[r²SCAN] Na2Sr3 (P63/mmc): minimum over directions of the r2SCAN phonon-limited resistivity ρ at 300 K = 15.04 μΩ-cm, r2SCAN electrical resistivity anisotropy ratio (max/min) = 1.34, r2SCAN electron-phonon resistivity at 77 K in the Ziman approximation = 4.10 μΩ-cm, phonon-limited temperature coefficient of resistivity α (r2SCAN, 300 K) = 0.339 % per K, r2SCAN Drude scattering time τ at 300 K = 29.1 fs, Drude plasma frequency calculated with r2SCAN = 3.05 eV
[r²SCAN] B2 ScRh (Pm-3m, #221): minimum over directions of the r2SCAN phonon-limited resistivity ρ at 300 K = 3.64 μΩ-cm, r2SCAN electrical resistivity anisotropy ratio (max/min) = 1, r2SCAN electron-phonon resistivity at 77 K in the Ziman approximation = 0.52 μΩ-cm, phonon-limited temperature coefficient of resistivity α (r2SCAN, 300 K) = 0.37 % per K, r2SCAN Drude scattering time τ at 300 K = 65.6 fs, Drude plasma frequency calculated with r2SCAN = 4.53 eV
[r²SCAN] hexagonal TiBeC (P-6m2, #187): minimum over directions of the r2SCAN phonon-limited resistivity ρ at 300 K = 11.97 μΩ-cm, r2SCAN electrical resistivity anisotropy ratio (max/min) = 1.08, r2SCAN electron-phonon resistivity at 77 K in the Ziman approximation = 0.47 μΩ-cm, phonon-limited temperature coefficient of resistivity α (r2SCAN, 300 K) = 0.51 % per K, r2SCAN Drude scattering time τ at 300 K = 86.7 fs, Drude plasma frequency calculated with r2SCAN = 2.11 eV
[r²SCAN] Sc3SnB (Pm-3m): minimum over directions of the r2SCAN phonon-limited resistivity ρ at 300 K = 55.74 μΩ-cm, r2SCAN electrical resistivity anisotropy ratio (max/min) = 1, r2SCAN electron-phonon resistivity at 77 K in the Ziman approximation = 6.12 μΩ-cm, phonon-limited temperature coefficient of resistivity α (r2SCAN, 300 K) = 0.42 % per K, electron momentum relaxation time at 300 K (Drude model) = 38.0 fs, Drude plasma frequency calculated with r2SCAN = 1.52 eV
[r²SCAN] hexagonal ZrBe5 (P6/mmm, #191): minimum over directions of the r2SCAN phonon-limited resistivity ρ at 300 K = 30.42 μΩ-cm, r2SCAN electrical resistivity anisotropy ratio (max/min) = 1.04, ρph(77 K) from Ziman's resistivity formula = 3.32 μΩ-cm, phonon-limited temperature coefficient of resistivity α (r2SCAN, 300 K) = 0.44 % per K, r2SCAN Drude scattering time τ at 300 K = 12.2 fs, Drude plasma frequency calculated with r2SCAN = 3.59 eV
[r²SCAN] Sr2IrH6 (Fm-3m): minimum over directions of the r2SCAN phonon-limited resistivity ρ at 300 K = 21.42 μΩ-cm
[r²SCAN] orthorhombic ThPaB4C2 (Pmm2, #25): minimum over directions of the r2SCAN phonon-limited resistivity ρ at 300 K = 17.57 μΩ-cm, r2SCAN electrical resistivity anisotropy ratio (max/min) = 2.37, r2SCAN electron-phonon resistivity at 77 K in the Ziman approximation = 1.93 μΩ-cm, phonon-limited temperature coefficient of resistivity α (r2SCAN, 300 K) = 0.48 % per K, r2SCAN Drude scattering time τ at 300 K = 19.2 fs, Drude plasma frequency calculated with r2SCAN = 3.28 eV
[r²SCAN] cubic LiMg2Tl (Fm-3m, #225): minimum over directions of the r2SCAN phonon-limited resistivity ρ at 300 K = 29.28 μΩ-cm
[r²SCAN] orthorhombic ScTiRuB2 (Pmc2_1, #26): minimum over directions of the r2SCAN phonon-limited resistivity ρ at 300 K = 8.13 μΩ-cm, r2SCAN electrical resistivity anisotropy ratio (max/min) = 8.46, r2SCAN electron-phonon resistivity at 77 K in the Ziman approximation = 1.20 μΩ-cm, phonon-limited temperature coefficient of resistivity α (r2SCAN, 300 K) = 0.453 % per K, r2SCAN Drude scattering time τ at 300 K = 20.2 fs, Drude plasma frequency calculated with r2SCAN = 3.55 eV
[r²SCAN] Sc2ON (R-3m): minimum over directions of the r2SCAN phonon-limited resistivity ρ at 300 K = 10.35 μΩ-cm, r2SCAN electrical resistivity anisotropy ratio (max/min) = 1.3, r2SCAN electron-phonon resistivity at 77 K in the Ziman approximation = 0.33 μΩ-cm, phonon-limited temperature coefficient of resistivity α (r2SCAN, 300 K) = 0.50 % per K, electron momentum relaxation time at 300 K (Drude model) = 13.3 fs, Drude plasma frequency calculated with r2SCAN = 5.73 eV
[r²SCAN] half-Heusler MgCuBi: minimum over directions of the r2SCAN phonon-limited resistivity ρ at 300 K = 17.68 μΩ-cm
[r²SCAN] KCo2P2 (I4/mmm): minimum over directions of the r2SCAN phonon-limited resistivity ρ at 300 K = 12.13 μΩ-cm, r2SCAN electrical resistivity anisotropy ratio (max/min) = 18.52, r2SCAN electron-phonon resistivity at 77 K in the Ziman approximation = 1.79 μΩ-cm, phonon-limited temperature coefficient of resistivity α (r2SCAN, 300 K) = 0.40 % per K, electron momentum relaxation time at 300 K (Drude model) = 25.0 fs, Drude plasma frequency calculated with r2SCAN = 3.32 eV
[r²SCAN] Sc2TcAl (Fm-3m): minimum over directions of the r2SCAN phonon-limited resistivity ρ at 300 K = 14.93 μΩ-cm, r2SCAN electrical resistivity anisotropy ratio (max/min) = 1, r2SCAN electron-phonon resistivity at 77 K in the Ziman approximation = 1.94 μΩ-cm, phonon-limited temperature coefficient of resistivity α (r2SCAN, 300 K) = 0.38 % per K, r2SCAN Drude scattering time τ at 300 K = 14.5 fs, Drude plasma frequency calculated with r2SCAN = 4.75 eV
[r²SCAN] cubic Sc3AlBr3 (Pm-3m, #221): minimum over directions of the r2SCAN phonon-limited resistivity ρ at 300 K = 31.12 μΩ-cm, r2SCAN electrical resistivity anisotropy ratio (max/min) = 1, r2SCAN electron-phonon resistivity at 77 K in the Ziman approximation = 4.04 μΩ-cm, phonon-limited temperature coefficient of resistivity α (r2SCAN, 300 K) = 0.38 % per K, r2SCAN Drude scattering time τ at 300 K = 22.0 fs, Drude plasma frequency calculated with r2SCAN = 2.67 eV
[r²SCAN] CeNiAl (P-62m): minimum over directions of the r2SCAN phonon-limited resistivity ρ at 300 K = 41.05 μΩ-cm
[r²SCAN] AlB2-type VB2 (P6/mmm): minimum over directions of the r2SCAN phonon-limited resistivity ρ at 300 K = 6.42 μΩ-cm, r2SCAN electrical resistivity anisotropy ratio (max/min) = 1.43, ρph(77 K) from Ziman's resistivity formula = 0.31 μΩ-cm, phonon-limited temperature coefficient of resistivity α (r2SCAN, 300 K) = 0.49 % per K, r2SCAN Drude scattering time τ at 300 K = 16.0 fs, Drude plasma frequency calculated with r2SCAN = 6.16 eV
[r²SCAN] half-Heusler MgCuSb: minimum over directions of the r2SCAN phonon-limited resistivity ρ at 300 K = 25.88 μΩ-cm, r2SCAN electrical resistivity anisotropy ratio (max/min) = 1, r2SCAN electron-phonon resistivity at 77 K in the Ziman approximation = 4.33 μΩ-cm, phonon-limited temperature coefficient of resistivity α (r2SCAN, 300 K) = 0.36 % per K, r2SCAN Drude scattering time τ at 300 K = 39.6 fs, Drude plasma frequency calculated with r2SCAN = 2.18 eV
[r²SCAN] L21-Ni2TiAl: minimum over directions of the r2SCAN phonon-limited resistivity ρ at 300 K = 41.94 μΩ-cm, r2SCAN electrical resistivity anisotropy ratio (max/min) = 1, r2SCAN electron-phonon resistivity at 77 K in the Ziman approximation = 7.60 μΩ-cm, phonon-limited temperature coefficient of resistivity α (r2SCAN, 300 K) = 0.35 % per K, r2SCAN Drude scattering time τ at 300 K = 6.2 fs, Drude plasma frequency calculated with r2SCAN = 4.35 eV
[r²SCAN] rhombohedral ScTaC2 (R-3m, #166): minimum over directions of the r2SCAN phonon-limited resistivity ρ at 300 K = 17.91 μΩ-cm, r2SCAN electrical resistivity anisotropy ratio (max/min) = 1.03, r2SCAN electron-phonon resistivity at 77 K in the Ziman approximation = 1.74 μΩ-cm, relative temperature coefficient of the electron-phonon resistivity, d(ln ρ)/dT, at 300 K = 0.48 % per K, r2SCAN Drude scattering time τ at 300 K = 19.7 fs, Drude plasma frequency calculated with r2SCAN = 3.71 eV
[r²SCAN] cubic Ta2MoTc (Fm-3m, #225): minimum over directions of the r2SCAN phonon-limited resistivity ρ at 300 K = 5.42 μΩ-cm
[r²SCAN] rhombohedral Li2PdAg2 (R-3m, #166): minimum over directions of the r2SCAN phonon-limited resistivity ρ at 300 K = 2.58 μΩ-cm, r2SCAN electrical resistivity anisotropy ratio (max/min) = 5.95, r2SCAN electron-phonon resistivity at 77 K in the Ziman approximation = 0.61 μΩ-cm, phonon-limited temperature coefficient of resistivity α (r2SCAN, 300 K) = 0.368 % per K, r2SCAN Drude scattering time τ at 300 K = 27.6 fs, Drude plasma frequency calculated with r2SCAN = 7.05 eV
[r²SCAN] hexagonal ZrBeSi (P6_3/mmc, #194): minimum over directions of the r2SCAN phonon-limited resistivity ρ at 300 K = 13.72 μΩ-cm, r2SCAN electrical resistivity anisotropy ratio (max/min) = 1.09, r2SCAN electron-phonon resistivity at 77 K in the Ziman approximation = 1.23 μΩ-cm, relative temperature coefficient of the electron-phonon resistivity, d(ln ρ)/dT, at 300 K = 0.436 % per K, r2SCAN Drude scattering time τ at 300 K = 49.5 fs, Drude plasma frequency calculated with r2SCAN = 2.61 eV
[r²SCAN] tetragonal YbCu2Al2 (I4/mmm, #139): minimum over directions of the r2SCAN phonon-limited resistivity ρ at 300 K = 7.95 μΩ-cm, r2SCAN electrical resistivity anisotropy ratio (max/min) = 1.48, r2SCAN electron-phonon resistivity at 77 K in the Ziman approximation = 1.43 μΩ-cm, phonon-limited temperature coefficient of resistivity α (r2SCAN, 300 K) = 0.367 % per K
[r²SCAN] trigonal LiOs2Be7Si2 (P3m1, #156): minimum over directions of the r2SCAN phonon-limited resistivity ρ at 300 K = 47.21 μΩ-cm, r2SCAN electrical resistivity anisotropy ratio (max/min) = 1, r2SCAN electron-phonon resistivity at 77 K in the Ziman approximation = 3.81 μΩ-cm, relative temperature coefficient of the electron-phonon resistivity, d(ln ρ)/dT, at 300 K = 0.481 % per K, r2SCAN Drude scattering time τ at 300 K = 10.2 fs, Drude plasma frequency calculated with r2SCAN = 3.19 eV
[r²SCAN] L12 HoAl3: minimum over directions of the r2SCAN phonon-limited resistivity ρ at 300 K = 7.64 μΩ-cm, r2SCAN electrical resistivity anisotropy ratio (max/min) = 1, r2SCAN electron-phonon resistivity at 77 K in the Ziman approximation = 0.84 μΩ-cm, relative temperature coefficient of the electron-phonon resistivity, d(ln ρ)/dT, at 300 K = 0.385 % per K, r2SCAN Drude scattering time τ at 300 K = 17.4 fs, Drude plasma frequency calculated with r2SCAN = 6.07 eV
[r²SCAN] cubic Ca2NiRhH6 (Fm-3m, #225): minimum over directions of the r2SCAN phonon-limited resistivity ρ at 300 K = 3.18 μΩ-cm, r2SCAN electrical resistivity anisotropy ratio (max/min) = 1, r2SCAN electron-phonon resistivity at 77 K in the Ziman approximation = 0.22 μΩ-cm, phonon-limited temperature coefficient of resistivity α (r2SCAN, 300 K) = 0.716 % per K, r2SCAN Drude scattering time τ at 300 K = 58.3 fs, Drude plasma frequency calculated with r2SCAN = 5.14 eV
[r²SCAN] rocksalt ScSe: minimum over directions of the r2SCAN phonon-limited resistivity ρ at 300 K = 65.47 μΩ-cm
[r²SCAN] Cu3Au-type TiPt3: minimum over directions of the r2SCAN phonon-limited resistivity ρ at 300 K = 14.46 μΩ-cm, r2SCAN electrical resistivity anisotropy ratio (max/min) = 1, r2SCAN electron-phonon resistivity at 77 K in the Ziman approximation = 2.42 μΩ-cm, phonon-limited temperature coefficient of resistivity α (r2SCAN, 300 K) = 0.36 % per K, r2SCAN Drude scattering time τ at 300 K = 51.7 fs, Drude plasma frequency calculated with r2SCAN = 2.56 eV
[r²SCAN] hexagonal LuZnSi (P-6m2, #187): minimum over directions of the r2SCAN phonon-limited resistivity ρ at 300 K = 17.01 μΩ-cm, r2SCAN electrical resistivity anisotropy ratio (max/min) = 1.94, r2SCAN electron-phonon resistivity at 77 K in the Ziman approximation = 3.56 μΩ-cm, phonon-limited temperature coefficient of resistivity α (r2SCAN, 300 K) = 0.36 % per K, r2SCAN Drude scattering time τ at 300 K = 10.0 fs, Drude plasma frequency calculated with r2SCAN = 4.92 eV
[r²SCAN] Ca2N (R-3m): minimum over directions of the r2SCAN phonon-limited resistivity ρ at 300 K = 6.72 μΩ-cm, r2SCAN electrical resistivity anisotropy ratio (max/min) = 21.24, r2SCAN electron-phonon resistivity at 77 K in the Ziman approximation = 0.89 μΩ-cm, phonon-limited temperature coefficient of resistivity α (r2SCAN, 300 K) = 0.41 % per K, r2SCAN Drude scattering time τ at 300 K = 62.5 fs, Drude plasma frequency calculated with r2SCAN = 2.82 eV [experiment: plasma energy = 2.78 eV (Drude-Lorentz fit to reflectivity)]
[r²SCAN] Zr3Al (Pm-3m): minimum over directions of the r2SCAN phonon-limited resistivity ρ at 300 K = 36.51 μΩ-cm
[r²SCAN] tetragonal Y4AsSe3 (I4/mmm, #139): minimum over directions of the r2SCAN phonon-limited resistivity ρ at 300 K = 22.91 μΩ-cm, density × phonon-limited electrical resistivity at 300 K = 151.3 μΩ cm g/cm³